Simulation summary

compound & symmetry & case & observed & method & remark & result \\
\hline
KLiCrO$_{4}$ & I$\bar{4}$ & +2% equibiaxial strain in (001), other strain components zero & - & PBEsol & doubtful & directionally averaged hole effective mass (harmonic mean) 6.052 mₑ \\
FeCo$_{2}$Pb & Fm$\bar{3}$m & - & - & SCAN & - & net spin moment 1.5 μ_B/atom \\
LiCa$_{5}$Hg$_{5}$Sn & Imm2 & - & - & GAM & - & DOS near E$_{F}$ (about ±0.4 eV) 0.549 states/eV per atom \\
FePt$_{3}$Pd$_{12}$ & P4/mmm & 2.5 GPa & - & r2SCAN & - & DOS near E$_{F}$ (about ±0.4 eV) 1.146 states/eV per atom; spin polarization ratio near the Fermi energy -24.21 %; highest spin magnetic moment among all atomic sites 3.495 μ_B \\
Y$_{4}$LaIn$_{3}$O$_{12}$ & P$\bar{1}$ & - & - & MACE-MPA-0 (machine-learned potential) & - & cell volume per atom 14 Å³ per atom \\
Mg$_{3}$Dy & Fm$\bar{3}$m & - & - & rMS-RPBEl & not the ground state & ΔH$_{f}$ 0.0 eV per atom \\
FrCrF$_{6}$ & R$\bar{3}$m & opposite spins on successive (10$\bar{1}$1) layers & - & PBEsol & - & net spin moment 0.0 μ_B/atom \\
Ta$_{3}$Ir$_{2}$PdGaAl$_{2}$ & Amm2 & - & - & MS-PBEl & - & DOS near E$_{F}$ (about ±0.2 eV) 0.487 states/eV per atom \\
PdTiNi$_{2}$Ge$_{2}$ & P$\bar{6}$m2 & - & - & r2SCAN & - & DOS near E$_{F}$ (about ±0.2 eV) 0.695 states/eV per atom \\
Na$_{2}$HCl & P4/mmm & - & - & HSE06+BSE & - & E$_{B}$ of the lowest-lying direct exciton 0.887 eV; lowest optically allowed excitonic transition energy 4.090 eV; onset energy of strong light absorption (abs. coeff. 10/μm) 3.873 eV; optical reflectivity at a wavelength of 589 nm 10.24 %; optical constant n at 589 nm 1.941 \\
Sc4RuCo & I422 & - & - & HSE06 & - & DOS near E$_{F}$ (about ±0.2 eV) 0.659 states/eV per atom \\
EuPtAl$_{2}$ & Cmcm & - & - & HSE06 & - & cell volume per atom 22 Å³ per atom \\
Fe$_{9}$Co$_{2}$Pt & P4/mmm & - & - & LDA & - & cell volume per atom 11 Å³ per atom \\
ScWNi & Imma & - & - & r2SCAN & doubtful: it includes the strain energy of another functional's geometry & ΔH$_{f}$ -0.1 eV per atom \\
Pd$_{2}$Co$_{3}$Pt$_{2}$Ni & I$\bar{4}$m2 & (100)-plane biaxial strain: -0.75% & - & EAM (force field) & - & cell volume per atom 13 Å³ per atom \\
cubic BaTiO3 & Pm-3m & - & BaTiO3 (P4mm): formation enthalpy = -1659.8 kJ/mol (298 K) & RPA@r2SCAN & - & ΔH$_{f}$ -3.4 eV per atom \\
4H-SnS2 & P63mc & at 4 GPa & SnS2 (P-3m1) at ambient pressure: refractive index = 2.85 (at 589 nm, middle principal value) & DD-RSH-CAM & - & onset energy of strong light absorption (abs. coeff. 10/μm) 3.118 eV; optical reflectivity at a wavelength of 589 nm 24.39 %; optical constant n at 589 nm 2.951; extinction coefficient at 589 nm 0.000; optical constant n at 193 nm 3.103; extinction coefficient at 193 nm 1.883 \\
Hf$_{3}$Ti$_{3}$Ge$_{2}$Si & P$\bar{6}$2m & - & - & PET-OMat-S (machine-learned potential) & - & lowest zone-center optical phonon frequency (negative if imaginary) 104.5 cm^-1 \\
MoRu$_{8}$ & I4/mmm & - & - & PBEsol & - & DOS near E$_{F}$ (about ±0.2 eV) 1.071 states/eV per atom \\
trilithium phosphate (Li$_{3}$PO$_{4}$) & P$\bar{4}$3m & - & - & r2SCAN & - & median of the optical transition energies 13.97 eV \\
skippenite (Bi$_{2}$Se$_{2}$Te) & - & +2.4% [0001] uniaxial strain & unstrained Bi2Se2Te (R-3m): volume = 29.43 Å³/atom (diffraction) & rVV10 & - & cell volume per atom 32 Å³ per atom \\
BeMg2Te3 & Cmc21 & - & - & PET-OMAD-S+D3(BJ) (machine-learned potential) & - & cell volume per atom 28 Å³ per atom \\
Sn2SiGe5C2 & Cm & +2% biaxial strain in the (001) plane & - & vdW-DF2 & - & theoretical E$_{gap}$ 0.0 eV \\
ordered Ga$_{2}$S$_{0.5}$Se$_{2.5}$ & C2/m & - & - & r2SCAN & - & ⟨d⟩ from the Ga site to its 6 NNs 2.593 Å \\